When V2In2N in R-3m is calculated with r2SCAN (remark: without LO-TO splitting), the ω_max(Γ) is 619 cm-1.

When 1T-NbSe2 in P-3m1 (at 4 GPa) is calculated with LDA (remark: without LO-TO splitting), the ω_max(Γ) is 323 cm-1.

We ran MACE-MPA-0 (machine-learned potential) on WAlO4 in Cmmm ((010) in-plane biaxial strain of +2.4%) (remark: doubtful: it relaxed to a cell whose proportions differ from the given one's by over 8%; without LO-TO splitting) and found that its ω_max(Γ) is 699 cm-1.

We ran r2SCAN on Zn4SSe2Te in P-4m2 (remark: without LO-TO splitting) and found that its ω_max(Γ) is 287 cm-1.

When PbGe9 in R3m is calculated with r2SCAN (remark: without LO-TO splitting), the ω_max(Γ) is 283 cm-1.

When hexagonal WSi2 is calculated with PET-MAD-S 1.6 (machine-learned potential) (remark: without LO-TO splitting), the ω_max(Γ) is 431 cm-1. In the lab, WSi2 (I4/mmm) shows a highest zone-centre phonon of 450 cm⁻¹ (film, Raman scattering).

When KBrCl2 in P6_3/mmc (lattice parameters set to RbBrCl2 values) is calculated with r2SCAN (remark: without LO-TO splitting), the ω_max(Γ) is 289 cm-1.

When YAgAs in P-6m2 is calculated with PET-OMat-S (machine-learned potential) (remark: without LO-TO splitting), the ω_max(Γ) is 215 cm-1.

We ran r2SCAN on anticotunnite Li2S (remark: without LO-TO splitting) and found that its ω_max(Γ) is 469 cm-1. In experiments on Li2S (Fm-3m), the highest zone-centre phonon is 373 cm⁻¹ (powder, Raman spectroscopy).

When Ga5P2As2Sb in R3m is calculated with GAM (remark: without LO-TO splitting), the ω_max(Γ) is 350 cm-1.

We ran rVV10 on Zn2F3I in Cm (remark: without LO-TO splitting) and found that its ω_max(Γ) is 452 cm-1.

We ran PBEsol on SrNi3 in R-3m (remark: without LO-TO splitting) and found that its ω_max(Γ) is 290 cm-1.